{"compound": "RbZr2N3", "space_group": "I4/mmm", "method": "r2SCAN", "magnetization M [μB per atom]": 0.0}
{"compound": "Hf2ScLiS6", "space_group": "P-31m", "system": "neutral S vacancy, S-rich limit", "method": "r2SCAN", "energy of formation [eV]": 4.2}
{"compound": "RbKNa2Bi2Si2O13C2", "space_group": "P2", "method": "r2SCAN+rVV10", "electron density-of-states effective mass [m0]": 0.97, "m*_DOS,h [m0]": 3.29, "minimum energy separation to the next conduction band for states near the CBM [eV]": 0.20, "m*e along the lightest axis [m0]": 0.81, "heaviest principal electron mass [m0]": 1.24, "energy separation between the CBM and the opposite-spin conduction band edge [eV]": 0.00}
{"compound": "CaBeSi2C3", "space_group": "P63/mmc", "method": "DD-r2SCANH", "lowest direct band-to-band transition energy minus band gap in DD-r2SCANH [eV]": 1.19}
{"compound": "CdAg2SiSe2S2", "space_group": "C2", "method": "r2SCAN", "ionisation energy of a hydrogen-like donor [meV]": 27.4, "aB* of a hydrogen-like donor [Å]": 27.3, "total (electronic + ionic) dielectric constant ε0 for screening of a point charge": 9.6}
{"compound": "Hf2MgLi2N4(0001)", "space_group": "R-3m", "method": "r2SCAN", "E_vac − E_VBM [eV]": 2.2}
{"compound": "U2ScLiO4Cl8(001)", "space_group": "C2", "method": "HSE06, as a correction to r2SCAN+rVV10", "HSE06 ionisation potential (IP) [eV]": 8.97}
{"compound": "Ga3O4F(0001)", "space_group": "P-3", "method": "HSE06, as a correction to r2SCAN+rVV10", "HSE06 ionisation potential (IP) [eV]": 10.13, "EA (HSE06) [eV]": 5.30}
{"compound": "AlAuPd6", "space_group": "I41/amd", "method": "r2SCAN", "volumetric mass density [g/cm3]": 11.91, "signed distance to the hull of all other phases (positive above) [meV atom⁻¹]": 25, "cohesive energy (E_coh) [eV per atom]": 4.30, "DOS at the Fermi level [per eV per atom]": 0.60}
{"compound": "LuHfN2", "space_group": "R-3m", "system": "(10-17) surface", "method": "r2SCAN", "γ_surf [J m⁻²]": 2.0}
{"compound": "Zr2Ni3Si", "space_group": "P63/mmc", "method": "r2SCAN", "mean atomic volume [Å^3/atom]": 14}
{"compound": "KNaLaInPb4", "space_group": "P4/mmm", "method": "r2SCAN", "volumetric mass density [g/cm3]": 7.78, "signed distance to the hull of all other phases (positive above) [meV atom⁻¹]": 72, "cohesive energy (E_coh) [eV per atom]": 2.82, "DOS at the Fermi level [per eV per atom]": 0.49}
{"compound": "Mg12SbTe10I", "space_group": "Pmm2", "method": "HSE06", "computed bandgap [eV]": 2.5}
{"compound": "SrNb2O6", "space_group": "P-31m", "method": "HSE06", "computed lowest direct bandgap [eV]": 5.30, "computed band gap including spin-orbit coupling [eV]": 5.29, "measured": "SrNb2O6 (P21/c): band gap 4.18 eV (powder, UV-vis diffuse reflectance absorption edge)"}
{"compound": "K2Si4O9", "space_group": "P63/m", "method": "r2SCAN", "magnetization M [μB per atom]": 0.0}
{"compound": "InLa4KTe4", "space_group": "P2/m", "method": "r2SCAN+rVV10", "mean atomic volume [Å^3/atom]": 36}
{"compound": "Pt8Ce", "space_group": "R32", "system": "neutral Pt vacancy", "method": "r2SCAN", "net magnetic moment of the vacancy supercell relative to the pristine supercell [μB]": 0.00}
{"compound": "Zr7GdO15F", "space_group": "Cm", "method": "r2SCAN", "E_f [eV per atom]": -3.7}
{"compound": "GaTiRh2", "space_group": "P4/mmm", "method": "PBEsol", "E_f [eV per atom]": -0.8}
{"compound": "rankinite (tricalcium disilicate)", "method": "r2SCAN", "magnetization M [μB per atom]": 0.0}
{"compound": "Ru8Ba7O32", "space_group": "P1", "method": "r2SCAN", "incompressibility [GPa]": 37}
{"compound": "Ti2Os", "space_group": "I4/mmm", "system": "(110) surface", "method": "r2SCAN", "γ_surf [J m⁻²]": 2.2}
{"compound": "AuTlS2", "space_group": "P42/m", "method": "HSE06+D3", "mean atomic volume [Å^3/atom]": 28}
{"compound": "magnesium dihydroxide", "space_group": "Fd-3m", "method": "HSE06", "computed bandgap [eV]": 5.4}
{"compound": "Ba11Bi4Te5", "space_group": "Cc", "method": "r2SCAN+rVV10", "G [GPa]": 17, "modulus of elasticity in tension [GPa]": 43}
{"compound": "Heusler AlZrCo2(331)", "method": "r2SCAN", "γ_surf [J m⁻²]": 2.4}
{"compound": "Ru2Ni13Y3(021)", "space_group": "Cmmm", "method": "r2SCAN", "γ_surf [J m⁻²]": 2.2}
{"compound": "Ba2Sr2Cu2MgScO5TeSeF", "space_group": "P4/nmm", "system": "(001) surface", "method": "HSE06, as a correction to r2SCAN+rVV10", "HSE06 ionisation potential (IP) [eV]": 2.02, "EA (HSE06, most stable surface) [eV]": -0.44}
{"compound": "AgAc3S2", "space_group": "Cmcm", "method": "r2SCAN+rVV10", "G [GPa]": 29, "modulus of elasticity in tension [GPa]": 75}
{"compound": "Ni3Ge2", "space_group": "R-3m", "method": "r2SCAN", "volumetric mass density [g/cm3]": 8.24, "signed distance to the hull of all other phases (positive above) [meV atom⁻¹]": 6, "cohesive energy (E_coh) [eV per atom]": 4.61, "DOS at the Fermi level [per eV per atom]": 0.60}
{"compound": "Ru2PrB2(111)", "space_group": "Fddd", "method": "RPBE", "remark": "on (111), nearest to B and Ru", "dissociative adsorption barrier of gas-phase N2 (RPBE) [eV]": 0.68, "ΔE‡(N2* dissociation, RPBE) [eV]": 1.54, "N2 dissociation TS energy (RPBE) [eV]": 0.68, "DFT-RPBE energy of side-by-side N2 dissociation products [eV]": -0.39}
{"compound": "GaLu4Te3", "space_group": "Cmmm", "method": "PBEsol", "volumetric mass density [g/cm3]": 9.22, "signed distance to the hull of all other phases (positive above) [meV atom⁻¹]": 22, "DOS at the Fermi level [per eV per atom]": 0.35}